Computed values

1. orthorhombic VSnO4 (Cmmm), 1:1 superlattice: PBE0-1/3 calculated band gap 4.72 eV
2. B2 PdAl (Pm-3m): DFT-PBEsol bulk modulus 171 GPa
3. Ca2PdIrIn (Pmmn), 2 + 2 superlattice: DFT-PBEsol energy of formation -0.57 eV per atom
4. trigonal Ba2AlGaSn2H2 (P3m1), 1:1 superlattice: r²SCAN+D3(BJ) mean electron mass 0.08 electron masses
5. Ni2AsSe2, two-dimensional crystal, 180°-twisted bilayer, Se-on-Se stacking: DFT (LDA) work function 5.39 eV
6. orthorhombic ZrTiTa2Co2 (Cmmm), 1:1 superlattice: PBEsol+DMFT largest lasting moment of a d shell in the paramagnet 0.149 μB, largest instantaneous moment of a d shell 1.618 μB, mass enhancement of the quasiparticles 1.149
7. rhombohedral Ba2PtCu (R3m): r²SCAN+SOC volume 36.9 Å³ per atom
8. post-perovskite MgGeO3 (Cmcm): revM11 median energy of the optical transitions 19.38 eV
9. tetragonal MnCuCo4Sn2 (P4/mmm), 2:2 superlattice: DFT-PBEsol (remark: doubtful) lattice constant c 13.29 Å
10. tetragonal FeNi2W (P4/mmm): GAM calculated band gap 0.00 eV
11. 3R beta-CuCNS: DFT-HSE06 lattice constant a 3.891 Å, lattice constant c 16.42 Å, density 2.814 g/cm³, mean distance to the nearest neighbour 1.476 Å, mean distance from S to its nearest neighbour 1.664 Å [experiment: a = 3.857, c = 16.449 Å (3-layer polytype, powder X-ray diffraction); CuCNS (orthorhombic, Pbca): density = 2.98 g/cm³]
12. monoclinic Sr2Li2BiSbTe6 (Pm), 1:1 superlattice: PET-OMAD-S (machine-learned potential) bulk modulus 31 GPa